Calculated properties

* Mn2CuAs2O8 [P-1], (0 0 1) facet, 18.5 Å film: HSE06 hybrid DFT electron affinity 4.49 eV
* MgBeGe2P3Sb [P1]: DFT (PBEsol) B_0 68 GPa
* cubic BaSnO3, platinum dopant on a tin site (PtSn), 1 in 7: r2SCAN+rVV10 calculated largest E_g near the Fermi energy 1.563 eV, calculated highest occupied to lowest unoccupied eigenvalue gap 1.563 eV [experiment: undoped BaSnO3 (Pm-3m): band gap 3.0 eV]
* K2PtAs2 [Cmcm], (1 0 0) facet, 6.3 Å film: r2SCAN meta-GGA average nearest-neighbor distance ⟨d_NN⟩ 2.755 Å, slab thickness d between the centres of the outermost atoms 5.136 Å, minimum atomic pair distance r_min 2.442 Å
* GaBP2 [Pmc2_1], neutral vacant boron site (VB), 32-atom cell, from the pure elements: r2SCAN+D3(BJ)-ATM formation enthalpy 3.09 eV
* Hf2CSb [R-3m], germanium dopant on an antimony site (GeSb), 1 in 7: MS1 DOS within ~0.4 eV of E_F 0.533 states/eV per atom
* Co4Al3SiGe4 [I-42m]: LAK (remark: doubtful: it includes the strain energy of another functional's geometry) energy of mixing ΔE_mix (reference states: CoSiGe and CoAlGe, both in space group P4/nmm) -3.708 meV atom⁻¹
* Sr2UCu2S5 [C2/m]: PBEsol+SOC magnetization M 0.17 μ_B/atom
* Ni2SiO4 [Fd-3m]: optB86b-vdW largest on-site spin moment 1.559 μ_B [experiment: Ni2SiO4 (Pnma): ordered moment 2.08 μB (for Ni, 2 K, neutron powder diffraction)]
* MgRh2Si [Fm-3m], (1 1 0) facet, 4.2 Å film: DFT (PBEsol) surface energy σ 1.54 J/m2
* CrAl3 [I4/mmm], iron dopant on a chromium site (FeCr), 1 in 8: r2SCAN meta-GGA DOS within ~0.4 eV of E_F 0.258 states/eV per atom, spin polarization near the Fermi level 3.75 %, total spin moment m_s of the cell 0.280 μ_B, largest on-site spin moment 2.953 μ_B
* K3BP2 [C2/c]: HSE06 hybrid DFT calculated largest E_g near the Fermi energy 2.354 eV, calculated highest occupied to lowest unoccupied eigenvalue gap 2.354 eV
* Zr2TiGeO8 [Imm2], neutral interstitial oxygen (O_i), 36-atom cell: HSE06 hybrid DFT calculated largest E_g near the Fermi energy 4.298 eV, calculated highest occupied to lowest unoccupied eigenvalue gap 4.298 eV
* KTcCl3 [Cc], selenium dopant on a chlorine site (SeCl) (site 1 of 6), 1 in 24: HSE06 hybrid DFT (remark: doubtful) calculated largest E_g near the Fermi energy 1.641 eV
* Zr2PdAu3 [P4mm], nickel dopant on a palladium site (NiPd), 1 in 4: r2SCAN meta-GGA DOS within ~0.4 eV of E_F 0.381 states/eV per atom
* In3GaS4Te2 [Cm]: r2SCAN meta-GGA cell parameter a 13.72 Å, unit-cell edge length b 4.023 Å, length of lattice vector c 11.92 Å
* Sn5As4P [I4/mmm], (1 1 0) facet, 11.3 Å film: r2SCAN meta-GGA (remark: doubtful) work function 4.55 eV
* Lu2Si2O7 [P2_1/c], (0 1 0) facet, 5.3 Å film: DFT (PBEsol) electron affinity 2.96 eV
* ZrSn3Se6Te2 [P1]: rev-vdW-DF2 (remark: doubtful: the cells may differ in a second way, such as a distortion that only some of them made, so their differences needn't come from the stated change) volume 27.1 A^3/atom
* ScInCrF6 [C2]: DFT-LDA largest on-site spin moment 3.955 μ_B
* Ti4AlCN2 [P63/mmc], Pb substituting for Al, 12.5% Pb: r2SCAN+SOC DOS within ~0.4 eV of E_F 0.381 states/eV per atom
* BaSrSi4 [P2/m]: DFT-LDA DOS within ~0.4 eV of E_F 0.277 states/eV per atom, energy of mixing ΔE_mix (reference states: BaSi2 and SrSi2, both in space group P-3m1) 4.155 meV atom⁻¹
* ScPt7 [Fm-3m], Pd substituting for Pt (next to 10 Pt and 2 Sc), 1 in 28: r2SCAN meta-GGA cell parameter a 7.921 Å, average nearest-neighbor distance at the 12-coordinate dopant site 2.797 Å, relative change in volume per atom -0.089 %
* Ti4NiC2 [Cmcm], manganese dopant on a nickel site (MnNi), 1 in 6: r2SCAN meta-GGA ΔE_sub 1.44 eV